Q: What does HSE06@PBE give for S3SeW2 [P2_1/m]?
A: The computed lowest direct band-gap energy E_dir is 1.922 eV.

Task: estimate the r²SCAN result for HgSSeZn [R3m].
Answer: computed lowest direct band-gap energy E_dir 0.219 eV

In the lab, bulk YTaN2O (alloy, Pnma) shows a band gap of 2.1 eV (diffuse reflectance).
Q: What does HSE06 give for the (110) surface of YTaN2O [Pnma] (9.2 Å film)?
A: The computed lowest direct band-gap energy E_dir is 3.063 eV.

Q: What does HSE06 give for the (010) surface of InGa4Sb5 [Imm2] (10.9 Å film)?
A: The computed lowest direct band-gap energy E_dir is 1.228 eV.

Task: estimate the r²SCAN result for the (100) surface of cadmium mercury sulfide Cd4HgS5 [Imm2] (8.3 Å thick film).
Answer: computed lowest direct band-gap energy E_dir 1.813 eV

Task: estimate the HSE06 result for the (100) surface of potassium vanadium oxide K3VO4 [I-42m] (8.3 Å thick film).
Answer: computed lowest direct band-gap energy E_dir 3.945 eV

Q: What does HISS give for a sheet of In2Ga2Se3Te [Pm] (3 layers)?
A: The computed lowest direct band-gap energy E_dir is 1.668 eV.

Q: What does HSE06 give for BrCs2N3(100) [P4/mbm] (6.3 Å thick film)?
A: The computed lowest direct band-gap energy E_dir is 4.796 eV.

Task: estimate the TPSS result for a free-standing 2D crystal of calcium tin oxide CaSn2O3 [Pnma] (1-layer).
Answer: computed lowest direct band-gap energy E_dir 2.253 eV

Task: estimate the HSE06 result for the francium rubidium lutetium fluoride Fr2RbLuF6 [Fm-3m].
Answer: computed lowest direct band-gap energy E_dir 7.703 eV

Task: estimate the HISS result for a film, in (100) orientation, of magnesium tantalum nitride Mg2TaN3 (~10 Å slab cut parallel to {11-20} of the hexagonal parent structure, with Ca occupying the outermost Mg sites).
Answer: computed lowest direct band-gap energy E_dir 3.041 eV

Q: What does LDA give for a free-standing 2D crystal of BrHIY [R3m] (1-layer)?
A: The computed lowest direct band-gap energy E_dir is 3.445 eV.

Q: What does HISS+SOC give for a (11-20) film of CdInSbSe (about 9 Å thick (on the ordered crystal's own axes), with P for the outermost Sb)?
A: The computed lowest direct band-gap energy E_dir is 1.910 eV.

Task: estimate the HSE06 result for a film, in (110) orientation, of IO2PbSb (around 11 Å in thickness, indices relative to the ordered structure's axes, outermost I exchanged for Br).
Answer: computed lowest direct band-gap energy E_dir 3.338 eV

In the lab, GaS (P63/mmc) shows a smallest direct gap of 2.8 eV (298 K, approximate one-photon absorption edge).
Q: What does r²SCAN give for the gallium sulfide GaS [Pnnm]?
A: The computed lowest direct band-gap energy E_dir is 2.438 eV.

Task: estimate the PBEsol result for the (100) surface of thallium zinc fluoride Tl2ZnF4 [I4/mmm] (4.1 Å thick film).
Answer: computed lowest direct band-gap energy E_dir 4.350 eV

Task: estimate the HSE06 result for the (010) surface of LiTlZnSe2 [C2/m] (8.3 Å film).
Answer: computed lowest direct band-gap energy E_dir 2.748 eV

Task: estimate the HSE12s result for HRbS(010) [P2_1/m] (10.1 Å thick film).
Answer: computed lowest direct band-gap energy E_dir 3.925 eV

Q: What does HSE06+D3 give for Br2Se2Zr [P-1]?
A: The computed lowest direct band-gap energy E_dir is 2.186 eV.

Q: What does HSE06 give for AsHgSb(11-20) [R3m] (9.7 Å thick film)?
A: The computed lowest direct band-gap energy E_dir is 0.601 eV.

Task: estimate the r2SCAN+rVV10 result for AlBCu2S4(100) [I-4] (12.7 Å thick film) (remark: doubtful: the cells may differ in a second way, such as a distortion that only some of them made, so their differences needn't come from the stated change).
Answer: computed lowest direct band-gap energy E_dir 1.351 eV

Task: estimate the HSE06 result for the (11-20) surface of Rb2LiRhBr6 [P-3m1] (7.3 Å film).
Answer: computed lowest direct band-gap energy E_dir 3.208 eV

Task: estimate the HSEsol result for a film, in (110) orientation, of silver bromide AgBr (approximately 14 Å thick, with Na on the outermost Ag sites).
Answer: computed lowest direct band-gap energy E_dir 2.688 eV

Q: What does HSE06 give for O4SiTi(10-10) [P6_3mc] (4.8 Å thick film)?
A: The computed lowest direct band-gap energy E_dir is 2.275 eV.